First-principles data

PBEsol+D3 gives LiCdSeI (space group R3m) a formation energy of -0.97 eV/atom.
DFT-PBEsol predicts that Mg4ZnS2Te2Se (space group Cm) has a formation energy of -1.01 eV/atom.
DFT-r2SCAN predicts that Mo2IrRh (space group Cmmm) has a formation energy of -0.25 eV/atom.
DFT-PBEsol predicts that MnRh2Ga (space group Fm-3m) has a formation energy of -0.49 eV/atom.
r2SCAN+rVV10 predicts that PbSn2Te2Se (space group C2) (remark: doubtful: it includes the strain energy of another functional's geometry) has a formation energy of -0.40 eV/atom.
DFT-r2SCAN gives NaLaTe2 (space group R3m) a formation energy of -1.63 eV/atom.
r2SCAN+SOC gives Pt2IBr3 (space group P1) (remark: doubtful: it includes the strain energy of another functional's geometry) a formation energy of -0.38 eV/atom.
DFT-PBEsol predicts that Hf2PdNi3Al2 (space group P-4m2) has a formation energy of -0.67 eV/atom.
MACE-MPA-0+D3(BJ) (machine-learned potential) gives Sc3BiSe4Cl4 (space group Cm) a formation energy of -1.67 eV/atom.
PET-OMat-S (machine-learned potential) predicts that Cu3Ag (space group Cmmm) has a formation energy of 0.10 eV/atom.
r2SCAN+rVV10 gives ZrNbTiN3 (space group P-3m1) a formation energy of -1.71 eV/atom.
DFT-r2SCAN gives In2Al4Sb3As3 (space group P3m1) a formation energy of -0.32 eV/atom.
DFT-HSE06 gives Nb2Cr (space group I4/mcm) a formation energy of 0.61 eV/atom.
vdW-DF-cx predicts that LaAuZnGa2 (space group I-4m2) has a formation energy of -0.61 eV/atom.
DFT-PBEsol predicts that Ba3CaAg4Sn4 (space group C2) has a formation energy of -0.55 eV/atom.
PET-OMat-S (machine-learned potential) gives BaZnSi (space group P-6m2) a formation energy of -0.37 eV/atom.
PET-MAD-S 1.6+D3(BJ) (machine-learned potential) gives CuC2NH2I (space group P-1) a formation energy of -0.12 eV/atom.
DFT-PBEsol gives InAl3P3Bi (space group P3m1) a formation energy of -0.23 eV/atom.
DFT-r2SCAN gives SnPb5C2 (space group I-4) a formation energy of 0.88 eV/atom.
DFT-HSE06 gives MgGeP2 (space group I-42d) a formation energy of -0.38 eV/atom.
DFT-r2SCAN gives Rb2PdH2 (space group I4/mmm) a formation energy of -0.29 eV/atom.
DFT-HSE06 predicts that BaSrCa2S4 (space group Cmmm) has a formation energy of -2.23 eV/atom.
RPA@r2SCAN predicts that AgO (space group P42/mmc) (remark: doubtful: it includes the strain energy of another functional's geometry) has a formation energy of -0.01 eV/atom. In experiments on AgO (P21/c), the formation enthalpy is -12 kJ/mol (at 298 K).
DFT-r2SCAN predicts that KRbRuS2Cl4 (space group I-4m2) has a formation energy of -1.07 eV/atom.